Simulation summary

When Ge2Si2C (No. 44) is calculated with SevenNet-l3i5 (machine-learned potential) (remark: doubtful: it relaxed to a cell whose proportions differ from the given one's by over 8%), the volume is 17.4 Å³ per atom.
We ran r2SCAN on YSc2Al6 (No. 191) and found that its volume is 19.2 Å³ per atom.
When Zr4NiGa (No. 124) is calculated with r²SCAN+rVV10, the volume is 19.2 Å³ per atom.
When TaCo (No. 194) is calculated with r²SCAN+rVV10, the volume is 13.7 Å³ per atom.
We ran PET-MAD-S 1.6 (machine-learned potential) on HfTaCN (R-3m) and found that its volume is 11.4 Å³ per atom.
When Pd7CuAu (Cm) is calculated with EAM (force field), the volume is 14.7 Å³ per atom.
In the lab, BaAl2O4 (P6322) shows a volume of 14.88 Å³/atom (diffraction). We ran r2SCAN on BaAl2O4 (P6322) and found that its volume is 14.9 Å³ per atom.
We ran PBEsol on KH2NiPO5 (No. 31) and found that its volume is 10.6 Å³ per atom.
We ran r²SCAN+D3(BJ) on Zr3NbAl2C2 (No. 156) and found that its volume is 16.4 Å³ per atom.
We ran PBEsol on U2MoWB8 (Amm2) and found that its volume is 10.2 Å³ per atom.
We ran r2SCAN on MgPb7SeS7 (No. 8) and found that its volume is 26.0 Å³ per atom.
In experiments on Ta2SnO6 (Cc), the volume is 12.85 Å³/atom (diffraction). When Ta2SnO6 (No. 12) is calculated with PBEsol, the volume is 14.4 Å³ per atom.
We ran PBEsol on Pd2CoNiSb8 (P-1) and found that its volume is 21.1 Å³ per atom.
When Hf2TaTiO8 (No. 21) is calculated with PBEsol, the volume is 13.1 Å³ per atom.
We ran PET-OMat-S (machine-learned potential) on CoCr2Se4 (C2/m) and found that its volume is 18.2 Å³ per atom.
We ran PBEsol on pyrite-type palladium pernitride and found that its volume is 9.6 Å³ per atom.
Experiment gives SrMo6S8 (R-3) a volume of 18.84 Å³/atom (diffraction). When SrMo6S8 (No. 148) is calculated with MACE-MPA-0 (machine-learned potential), the volume is 19.2 Å³ per atom.
When SrAg2 (Imma) is measured, the volume is 25.57 Å³/atom (diffraction). We ran r2SCAN on SrAg2 (C2/c) and found that its volume is 25.6 Å³ per atom.
We ran PBEsol on TlHgInBr6 (No. 149) and found that its volume is 34.0 Å³ per atom.
When La2PtSi2 (No. 12) is calculated with PBEsol, the volume is 22.7 Å³ per atom.
When PtAuSn4 (No. 123) is calculated with PET-MAD-S 1.6 (machine-learned potential), the volume is 24.1 Å³ per atom.
We ran r2SCAN on Ti2PdNi2 (P4/mbm) and found that its volume is 13.5 Å³ per atom.
When Mn2Ga2Si (No. 164) is calculated with r2SCAN, the volume is 14.5 Å³ per atom.
Experiment gives BaTe (Fm-3m) a volume of 42.62 Å³/atom (diffraction). When BaTe (Pm-3m) is calculated with MS-PBEl, the volume is 38.8 Å³ per atom.
We ran HSE06 on TiAuTl (No. 216) and found that its volume is 21.2 Å³ per atom.
When KAgHfS3 (No. 63) is calculated with PBEsol, the volume is 22.1 Å³ per atom.
Measurements on ErPd2Si2 (I4/mmm) find a volume of 16.34 Å³/atom (diffraction). We ran PBEsol on ErPd2Si2 (No. 139) and found that its volume is 16.6 Å³ per atom.
We ran r2SCAN on CrMo3Fe16Rh4 (No. 215) (remark: doubtful) and found that its volume is 12.7 Å³ per atom.
When Na2SnI3Cl (No. 38) is calculated with r2SCAN, the volume is 36.0 Å³ per atom.
When SrScPt2Zn (I-4m2) is calculated with r2SCAN, the volume is 21.2 Å³ per atom.
When Sb (R-3m) is measured, the volume is 30.14 Å³/atom (diffraction). When rhombohedral Sb (R-3m) is calculated with r²SCAN+SOC, the volume is 31.8 Å³ per atom.
When BiGaO3 (No. 26) is calculated with HSE06, the volume is 12.9 Å³ per atom.